orthorhombic LuCoC2 [Amm2] | PET-OMat-S (machine-learned potential) | V/N: 11 Å3/atom
orthorhombic KCa2TaO5 [Immm] | r2SCAN+D3(BJ)-ATM | V/N: 14 Å3/atom
orthorhombic ordered In0.25Al0.75P0.5Sb0.25As0.25 [Amm2] | MS0 | V/N: 24 Å3/atom
trigonal RhPt2Ge2 [P-3m1] | HSE06 | V/N: 16 Å3/atom
ZnS [P6222] | HSE06+D3(BJ) | V/N: 17 Å3/atom [measured: ZnS (4-layer polytype, P63mc): volume 19.81 Å³/atom (diffraction)]
monoclinic ordered SnS1.5Se0.5 [Pm] | rVV10 | V/N: 24 Å3/atom
monoclinic Ca2LaNbO6 [C2/m] | r²SCAN | V/N: 14 Å3/atom
Mg3Nb2 [R-3m] | HSE06 | V/N: 20 Å3/atom